Calculated properties

- IrSr2O4 (I4_1/acd): r²SCAN formation energy -2.19 eV per atom
- B2 ScAg (Pm-3m): r²SCAN formation energy -0.27 eV per atom; vs lab value: formation enthalpy = -52.5 kJ/mol
- Nb2Cr2C3 (R-3m), no spin: r2SCAN+rVV10 formation energy -0.28 eV per atom
- AlAuHg2Se4 (I-42m): r2SCANh formation energy -0.45 eV per atom
- PtBaAs (P2_13): r²SCAN formation energy -1.16 eV per atom
- ZnMg2SeS2 (Cmc2_1): HSE formation energy -1.32 eV per atom
- Nb2AgSe4 (P3m1): r2SCAN+rVV10 formation energy -0.83 eV per atom
- Zn7MgCu16Si8S32 (Cm): r2SCANh formation energy -0.75 eV per atom
- Rh4BaSb12 (Im-3): r2SCAN+rVV10 formation energy -0.53 eV per atom
- Al11O15N (P1): r2SCAN+rVV10 formation energy -3.18 eV per atom
- WGe2 (Pnma): r²SCAN formation energy 0.07 eV per atom
- VTa2C2 (R-3m): r²SCAN formation energy -0.62 eV per atom